Simulation summary

- Cs2TiPCl (P-6m2), (11-20) surface, 4.3 Å film: r2SCAN (remark: doubtful: it includes the strain energy of another functional's geometry) E_surf 0.25 J m-2
- (101) L10 AuAg surface, thickness t = 7.2 Å: PW91 near-Fermi-level density of states (DOS, window half-width ≈ 0.2 eV) 0.331 states/eV per atom
- alpha-cristobalite GeO2 (P41212), (001) surface, 11.0 Å film: HSE03 E_vac − E_CBM 5.73 eV
- TaNbCN (P3m1), (11-20) surface, 7.5 Å film: r2SCAN theoretical band gap 0.00 eV
- GeSi2N4 (Pm), C substituting for N (site 2 of 8), 12.5% C: LAK (remark: doubtful) M_tot per cell 0.111 μB, largest local spin magnetic moment μ_spin 0.050 μB
- CaSeO3 (Pnma): PBE a-axis length 6.516 Å, length of lattice vector b 8.498 Å, lattice constant c 5.424 Å, mass per unit volume 3.694 g/cc, mean nearest-neighbour (NN) spacing 1.866 Å, mean nearest-neighbour (NN) distance of selenium for a coordination number of 3 1.741 Å
- HfTiO4 (P21/m): PBEsol mean nearest-neighbour (NN) distance of titanium for a coordination number of 7 2.053 Å
- Ca3GeN (Pm-3m): r2SCAN near-Fermi-level density of states (DOS, window half-width ≈ 0.4 eV) 0.644 states/eV per atom, modulus of rigidity (Hill average) 41.28 GPa, Young's modulus (Voigt–Reuss–Hill average) 101.0 GPa, elastic stiffness constant C11 108.0 GPa, elastic stiffness constant C12 37.41 GPa, elastic stiffness constant C44 45.86 GPa
- TaNbC2 (P-6m2), P substituting for C, dopant: P, 5.56%: PBE a-axis length 3.136 Å, lattice constant c 5.402 Å, average distance from the dopant site to its 6 nearest neighbors 2.402 Å, relative change in volume per atom 2.452 %
- hexagonal LiZnSb (P63mc), (10-10) surface, 7.7 Å film: SCAN (remark: doubtful: it includes the strain energy of another functional's geometry) E_surf 0.88 J m-2
- AlN, (110) thin film, about 11 Å thick, with gallium in place of the outermost aluminum: PBEsol mean nearest-neighbour (NN) spacing 1.871 Å, thickness between the outermost atoms 9.402 Å, nearest-neighbour distance from a substitution site to the rest of the slab 1.831 Å
- CaAu2Cd (Fm-3m), Li substituting for Au, 1 in every 16 substituted: PET-OMat-S (machine-learned potential) substitution energy E_sub 0.43 eV
- Na3SbO3 (I-43m), neutral Sb vacancy, periodic cell with 28 atoms: AM05 M_tot per cell 3 μB, largest local spin magnetic moment μ_spin 0.675 μB
- (110) zinc-blende GaP surface, thickness t = 7.7 Å: PBEsol E_surf 0.87 J m-2 [experiment: surface energy = 0.94 J/m² ((110) face, fracture energy, fracture experiments)]
- YGa2 (P6/mmm): PET-OMAD-S (machine-learned potential) mean atomic volume 20.2 Å³/atom [experiment: volume = 21.05 Å³/atom (diffraction)]
- W2MoSi6 (Fmmm), neutral Si vacancy (next to 3 Mo, 5 Si and 2 W), periodic cell with 27 atoms: r2SCAN mean outward relaxation of the nearest neighbours around the defect 0.008 Å, maximum atomic displacement in the host lattice 0.107 Å
- CaAgCoAs2 (I-4m2), Pd substituting for Co, 1 in 6: PBE near-Fermi-level density of states (DOS, window half-width ≈ 0.4 eV) 0.629 states/eV per atom, spin polarization near the Fermi level -9.86 %, M_tot per cell 1.294 μB, largest local spin magnetic moment μ_spin 1.242 μB
- Au2P3 (C2/m): PBE a-axis length 5.947 Å, length of lattice vector b 14.64 Å, lattice constant c 4.774 Å [experiment: a = 5.863, b = 14.439, c = 4.674 Å (X-ray diffraction, on the paper's own axes)]
- HfTiN2 (P2/m), neutral H interstitial, 24-atom cell, from the pure elements: rev-vdW-DF2 (remark: doubtful: it includes the strain energy of another functional's geometry) formation enthalpy 1.99 eV
- ZnCd3Se4 (I-42m), sheet, 2 layers: rVV10 E_vac − E_CBM 4.68 eV
- ZnGeBr6 (R3): PBE+D3(BJ) (remark: without LO-TO splitting) highest phonon wavenumber at q = 0 (without LO–TO splitting) 237 cm-1
- (100) CsAuBr3 perovskite surface (I4/mmm), thickness t = 15.9 Å: revTPSS E_vac − E_CBM 5.10 eV
- Pt2Mo-type VNi2 (Immm): PBE near-Fermi-level density of states (DOS, window half-width ≈ 0.2 eV) 0.850 states/eV per atom, Fermi-surface average of vF 3.518 10⁵ m/s
- (11-20) In2GaP3 surface (P3m1), thickness t = 8.1 Å: PET-OMAD-S (machine-learned potential) E_surf 0.69 J m-2